Calculated properties

DFT-PBEsol run on Co2AuSn (space group P4/mmm) finished: V/N = 14.0 A^3/atom
DFT-PBEsol run on LaPt3 (space group Pm-3m) finished: c44 = 71.74 GPa, Hill-averaged Poisson ratio = 0.341, longitudinal sound velocity v_l (polycrystalline) = 3.901 km/s, speed of sound (shear waves, polycrystal) = 1.915 km/s, θ_D^el = 243.9 K
DFT-r2SCAN run on MoNi9As2 (space group P4/mmm), ε_biax = +2.4% in the (110) plane finished: relative change in the (110) interplanar spacing = -1.956 %
DFT-r2SCAN run on Sc2PdSb3 (space group P-4m2) finished: calculated density = 6.822 g/cm3, average nearest-neighbor distance = 2.922 Å, unit cell dimension a = 3.925 Å, unit-cell edge length c = 8.874 Å, avg. NN distance at the Sc site (9 neighbors) = 3.024 Å
rVV10 run on MgZn2Cl6 (space group C2/m), in the MgMn2Cl6 lattice finished: VRH shear modulus G = 10.65 GPa, Hill Young's modulus E_H = 27.52 GPa, Hill-averaged Poisson ratio = 0.291
r2SCAN+SOC run on CuInSeS (space group C2), P1 order with 50% unlike pairs finished: computed band gap E_g = 0.00 eV; vs experiment: CuInSeS (alloy, I-42d): band gap = 1.2 eV
WC run on TiMn2 (space group Fd-3m), spins parallel finished: computed band gap E_g = 0.00 eV
DFT-HSE06 run on GaAl4AsSb4 (space group Cm) finished: computed smallest direct gap = 1.680 eV